{"formula": "fergusonite LuNbO4", "sg": "C2/c", "case": "-1% uniaxial strain along [010]", "xc": "r²SCAN", "V/N [A^3/atom]": 11.8}
{"formula": "LuFeGe2", "sg": "Cmcm", "case": "-3% biaxial strain in the (001) plane", "xc": "HSE", "V/N [A^3/atom]": 16.9}
{"formula": "1T-PtS2", "xc": "r²SCAN+D3(BJ)", "V/N [A^3/atom]": 18.5, "measured": "volume = 18.26 Å³/atom (diffraction)"}
{"formula": "Na2LiRhH6", "sg": "P-3m1", "xc": "MACE-MPA-0 (machine-learned potential)", "V/N [A^3/atom]": 12.0}